Calculated properties

| compound | space group | system | theory | remark | result | measured |
|---|---|---|---|---|---|---|
| Hf9Pd11 | I4/m | - | DFT-r2SCAN | - | density ρ 12.86 g/cm3; average distance from each atom to its closest neighbor 2.752 Å; length of lattice vector a 10.28 Å; unit-cell parameter c 6.784 Å; mean first-shell distance at the Pd site 2.883 Å | - |
| Tl<sub>3</sub>AlSn<sub>4</sub> | Cmmm, no. 65 | - | DFT-PBEsol | - | density ρ 8.802 g/cm3; average distance from each atom to its closest neighbor 3.206 Å; length of lattice vector a 4.712 Å; unit-cell edge length b 4.896 Å; unit-cell parameter c 18.24 Å; average of the 12 shortest interatomic distances from the Tl site 3.417 Å | - |
| La<sub>4</sub>NbAs<sub>2</sub>Te | P2/m, no. 10 | - | DFT-r2SCAN | - | density ρ 6.219 g/cm3; average distance from each atom to its closest neighbor 2.993 Å; length of lattice vector a 7.719 Å; unit-cell edge length b 4.285 Å; unit-cell parameter c 7.797 Å; cell angle beta (conventional cell) 106.5 degrees | - |
| Sc<sub>2</sub>Al<sub>2</sub>B<sub>3</sub>N<sub>7</sub> | Imm2, no. 44 | - | DFT-r2SCAN | - | density ρ 3.499 g/cm3; average distance from each atom to its closest neighbor 1.780 Å; length of lattice vector a 2.907 Å; unit-cell edge length b 2.918 Å; unit-cell parameter c 30.71 Å; average of the 4 shortest interatomic distances from the Sc site 2.036 Å | - |
| CuO<sub>2</sub> | R-3m, no. 166 | - | r²SCAN+D3(BJ) | - | density ρ 5.466 g/cm3; average distance from each atom to its closest neighbor 1.919 Å; length of lattice vector a 2.903 Å; unit-cell parameter c 11.93 Å; shortest interatomic distance involving Cu 1.919 Å | - |
| V<sub>5</sub>S<sub>2</sub>Se<sub>4</sub>Te<sub>4</sub> | P3m1, no. 156 | - | rev-vdW-DF2 | - | density ρ 5.934 g/cm3; average distance from each atom to its closest neighbor 2.522 Å; length of lattice vector a 3.423 Å; unit-cell parameter c 31.57 Å; average of the 6 shortest interatomic distances from the V site 2.548 Å | - |
| NiRhAl<sub>4</sub> | Cmmm, no. 65 | - | DFT-r2SCAN | - | density ρ 5.514 g/cm3; average distance from each atom to its closest neighbor 2.571 Å; length of lattice vector a 4.439 Å; unit-cell edge length b 8.219 Å; unit-cell parameter c 4.449 Å; average of the 14 shortest interatomic distances from the Ni site 2.771 Å | - |
| InAlTe<sub>2</sub> | I4/mcm, no. 140 | C2/c before relaxation | DFT-PBEsol | - | density ρ 5.703 g/cm3; average distance from each atom to its closest neighbor 2.822 Å; length of lattice vector a 8.321 Å; unit-cell parameter c 6.678 Å; shortest interatomic distance involving In 3.339 Å | - |
| Al<sub>8</sub>GaSi | P1, no. 1 | - | DFT-PBEsol | - | density ρ 3.259 g/cm3; average distance from each atom to its closest neighbor 2.786 Å; length of lattice vector a 4.900 Å; unit-cell edge length b 4.906 Å; unit-cell parameter c 7.458 Å; mean first-shell distance at the Al site 2.878 Å | - |
| Ir5Au | Cmmm | - | DFT-r2SCAN | - | density ρ 21.64 g/cm3; average distance from each atom to its closest neighbor 2.687 Å; length of lattice vector a 3.886 Å; unit-cell edge length b 11.78 Å; unit-cell parameter c 3.880 Å; average of the 12 shortest interatomic distances from the Au site 2.788 Å | - |
| Li2CsAsI6 | R-3 | - | DFT-PBEsol | - | density ρ 3.974 g/cm3; average distance from each atom to its closest neighbor 2.967 Å; length of lattice vector a 7.234 Å; unit-cell parameter c 27.19 Å; average of the 6 shortest interatomic distances from the Cs site 3.812 Å | - |
| Ta<sub>3</sub>PdAu<sub>2</sub> | P4/mmm, no. 123 | - | DFT-r2SCAN | - | density ρ 17.12 g/cm3; average distance from each atom to its closest neighbor 2.844 Å; length of lattice vector a 2.844 Å; unit-cell parameter c 12.51 Å; average of the 12 shortest interatomic distances from the Au site 2.895 Å | - |
| Ti<sub>2</sub>ZrSe<sub>4</sub>Te<sub>2</sub> | P-3m1, no. 164 | - | r²SCAN+D3(BJ) | - | density ρ 5.585 g/cm3; average distance from each atom to its closest neighbor 2.640 Å; length of lattice vector a 3.703 Å; unit-cell parameter c 18.98 Å; average of the 6 shortest interatomic distances from the Ti site 2.666 Å | - |
| AlInS<sub>2</sub> | R3m, no. 160 | - | DFT-HSE06 | - | density ρ 4.259 g/cm3; average distance from each atom to its closest neighbor 2.605 Å; length of lattice vector a 3.527 Å; unit-cell parameter c 22.36 Å; average of the 6 shortest interatomic distances from the Al site 2.423 Å | - |
| TiO | Fm-3m, no. 225 | - | DFT-r2SCAN | - | density ρ 5.460 g/cm3; average distance from each atom to its closest neighbor 2.133 Å; length of lattice vector a 4.267 Å; shortest interatomic distance involving Ti 2.133 Å | density = 4.93 g/cm³ (NaCl structure, about 16% of lattice sites vacant), a = 4.194 Å (X-ray diffraction) |
| D03 Mn<sub>3</sub>Si | - | (001) in-plane biaxial strain of +1% | DFT-PBEsol | doubtful | density ρ 7.365 g/cm3; average distance from each atom to its closest neighbor 2.417 Å; distance from silicon to the closest atom in its first coordination shell 2.417 Å; maximum first-shell bond length around silicon 2.417 Å; strain perpendicular to the (001) plane -1.087 % | unstrained Mn3Si (cubic, Fm-3m): density = 6.6 g/cm³ |